- InGaSSe in R3m: PBE+D3(BJ) average volume per atom 25.1 Å3/atom
- Al in Fm-3m: DFT-PBE average volume per atom 16.5 Å3/atom [lab value: volume = 16.60 Å³/atom (diffraction)]
- Mg5S4Se in R3m: PET-OMAD-S+D3(BJ) (machine-learned potential) average volume per atom 22.5 Å3/atom
- HfSnSe4 in P2/m: PBE+D3(BJ) average volume per atom 25.1 Å3/atom
- SnSi5Ge6 in Pm: DFT (r2SCAN) average volume per atom 22.4 Å3/atom
- Hf2TiCN2 in I4/mmm: DFT-PBE average volume per atom 11.4 Å3/atom
- Ti4FeCo3 in Im-3m: PET-OMat-S (machine-learned potential) average volume per atom 13.1 Å3/atom
- W3MoS8 in Cm: GFN1-xTB (tight binding) average volume per atom 17.0 Å3/atom
- SrInAl2Sb in P3m1: DFT-PBEsol average volume per atom 27.5 Å3/atom
- Bi4S4ICl3 in Pm: PBE+D3(BJ) average volume per atom 26.5 Å3/atom
- rock-salt CaTe in Fm-3m: PET-MAD-S 1.6 (machine-learned potential) average volume per atom 32.6 Å3/atom [lab value: volume = 31.93 Å³/atom (diffraction)]
- ScBiAl2O6 in P42/mcm: DFT-PBEsol average volume per atom 10.1 Å3/atom
- ferruccite (sodium borofluoride) in Cmcm: DFT-PBEsol average volume per atom 12.0 Å3/atom [lab value: volume = 12.11 Å³/atom (diffraction)]
- VW in Cmmm: DFT-PBE average volume per atom 14.8 Å3/atom
- Ge4S2TeSe in Pc: rev-vdW-DF2 average volume per atom 23.6 Å3/atom
- SnSiO4 in Cmmm: MACE-MPA-0 (machine-learned potential) average volume per atom 10.2 Å3/atom